DFT results

When fcc Fe (No. 225) is calculated with GGA-PBE (remark: not the ground state), the nearest-neighbor distance averaged over all atoms is 2.460 Å, the unit cell dimension a is 3.480 Å and the ⟨d⟩ from the Fe site to its 12 NNs is 2.460 Å. Measurements on it find a = 3.647 Å (γ). We ran r²SCAN on a freestanding sheet of ZrPtS2Se2 (biaxially strained in plane by +1.6%) (remark: doubtful: the k-points may have missed a band edge, or a crossing of bands) and found that its average electron effective mass is 0.42 m_0. We ran PBEsol+D3(BJ) on antiperovskite Na3OCl (under biaxial strain of -2% in the (111) plane) and found that its average electron effective mass is 0.35 m_0. We ran GGA-PBEsol on orthorhombic Si2GeO6 (No. 21) (+0.8% uniaxial deformation along [100]) and found that its longest center-to-vertex distance in the Si coordination polyhedron is 1.621 Å and its mean lateral strain ε_lat is -0.282 %. When orthorhombic ordered Ga0.8Al0.2As (No. 44) (+1.5% uniaxial deformation along [010]) is calculated with PBE0@PBE, the computed band gap is 2.0 eV. When Ga0.8Al0.2As (alloy, F-43m) is measured, the band gap is 1.7 eV (film, host layers of quantum well solar cell). When monoclinic TiNbVN3 (No. 15) is calculated with revTPSS, the computed band gap is 0.0 eV. We ran SevenNet-0 (machine-learned potential) on orthorhombic BaPbZr2O6 (No. 25) (under biaxial strain of -1.5% in the (001) plane) and found that its E(ε) − E(0) is 5.062 meV per atom and its avg. in-plane stress (+ = tension) is -3.447 GPa. When LiCuAsCl (Pmmn) is calculated with PBE+D3 (remark: doubtful: it includes the strain energy of another functional's geometry), the enthalpy of formation is -0.7 eV/atom. We ran PET-MAD-S 1.6 (machine-learned potential) on KSn2I5 (I4/mcm) and found that its volume is 40 Å3/atom. When a freestanding sheet of WTe2 (biaxially strained in plane by -0.75%) is calculated with PBE+SOC, the average electron effective mass is 0.38 m_0. When NiAs-type NiTe (No. 194) (under biaxial strain of -1.5% in the (0001) plane) is calculated with GGA-PBEsol, the unit cell dimension a is 3.913 Å, the unit-cell parameter c is 5.258 Å, the density ρ is 8.876 g/cc, the nearest-neighbor distance averaged over all atoms is 2.614 Å, the d_min(Te–first shell) is 2.614 Å and the longest center-to-vertex distance in the Te coordination polyhedron is 2.614 Å. Measurements on unstrained NiTe (NiAs type, P63/mmc) find a density of 8.5 g/cm³ (X-ray density, X-ray powder diffraction). Measurements on unstrained NiTe (P63/mmc) find a = 3.96, c = 5.35 Å (293 K). We ran rigid-ion Morse (force field) on orthorhombic ZrGeO4 (No. 31) and found that its B0 is 270 GPa. Experimentally, ZrGeO4 (I41/a) has a bulk modulus of 238 GPa. We ran PBE+D3(BJ) on orthorhombic SbNbCl4I4 (No. 47) and found that its volume is 31 Å3/atom. We ran PET-OMat-S (machine-learned potential) on D022 TaAl3 (+1% uniaxial deformation along [110]) (remark: without LO-TO splitting) and found that its ω_max(Γ) is 352 cm-1. We ran GGA-PBEsol on La2ScGaO6 (P21/c) and found that its lowest zone-centre optic mode frequency (negative when imaginary) is 86.54 cm-1. When tetragonal VNbO4 (No. 115) is calculated with LDA, the net magnetization is 0.3 Bohr magnetons per atom. We ran LDA on orthorhombic ZrFe6Ga6 (No. 71) and found that its density ρ is 8.450 g/cc, its nearest-neighbor distance averaged over all atoms is 2.471 Å, its unit cell dimension a is 4.872 Å, its b lattice parameter is 8.139 Å, its unit-cell parameter c is 8.372 Å and its ⟨d⟩ from the Zr site to its 20 NNs is 3.021 Å. When Bi2YLuO6 (P3m1) is calculated with GGA-PBEsol, the volume is 14 Å3/atom. When SnGeO4 (Cmmm) (+3% uniaxial strain along [001]) is calculated with GGA-PBE, the lowest zone-centre optic mode frequency (negative when imaginary) is 67.53 cm-1. When orthorhombic WTi2VO8 (No. 47) (-1.5% uniaxial deformation along [100]) is calculated with SevenNet-0 (machine-learned potential) (remark: doubtful: it relaxed to a cell whose proportions differ from the given one's by over 8%), the volume is 11 Å3/atom. When rhombohedral ordered Mg0.5Zn0.5O (No. 166) is calculated with LDA (remark: doubtful: it includes the strain energy of another functional's geometry), the total-energy difference E − E(ordered P-3m1) is -2.268 meV per atom. When δ-Al3Ni2 (No. 164) is calculated with GGA-PBEsol, the (ρλ)_c is 18.31 10⁻¹⁶ Ω m². We ran GGA-PBE on cubic MnAu (No. 221) (+0.5% uniaxial deformation along [001]) and found that its net magnetization is 0.0 Bohr magnetons per atom. We ran SevenNet-l3i5 (machine-learned potential) on HfSiC2 (P3m1) (remark: without LO-TO splitting) and found that its ω_max(Γ) is 833 cm-1. We ran GGA-PBE on rhombohedral Li16Nb2N8O (No. 148) (under biaxial strain of +1.6% in the (0001) plane) and found that its volume is 10 Å3/atom. We ran LDA on rhombohedral MgSiO3 (No. 160) and found that its enthalpy of formation is -2.4 eV/atom. Experiment gives MgSiO3 (enstatite, Pbca) a formation enthalpy of -1545 kJ/mol (298 K). When GaN (+2% equibiaxial strain in (0001), other strain components zero) is calculated with PET-MAD-S 1.6 (machine-learned potential), the lowest zone-centre optic mode frequency (negative when imaginary) is 143.2 cm-1. We ran GGA-PBE on monoclinic Sn5Ge (No. 8) (under biaxial strain of +2.4% in the (010) plane) and found that its computed band gap is 0.0 eV. When a freestanding sheet of BiSb3Te6 (biaxially strained in plane by +1%) is calculated with GGA-PBE, the VBM depth below vacuum is 5.2 eV. When trigonal InBP2 (No. 164) is calculated with LDA (remark: doubtful: it includes the strain energy of another functional's geometry), the enthalpy of formation is 0.0 eV/atom. We ran PET-OMat-S (machine-learned potential) on Pt4CoAl3 (P3m1) and found that its Voigt–Reuss–Hill shear modulus is 52.15 GPa, its polycrystalline Young's modulus (Hill) is 142.0 GPa, its elastic tensor component C11 is 213.4 GPa, its elastic tensor component C12 is 130.6 GPa, its elastic tensor component C13 is 138.1 GPa and its elastic tensor component C33 is 323.3 GPa. We ran GGA-PBEsol on monoclinic Sc5In2N7 (No. 12) (under biaxial strain of +1.6% in the (010) plane) and found that its unit cell dimension a is 14.17 Å, its b lattice parameter is 3.182 Å, its unit-cell parameter c is 7.913 Å, its density ρ is 5.544 g/cc, its nearest-neighbor distance averaged over all atoms is 2.246 Å and its d_min(Sc–first shell) is 2.212 Å.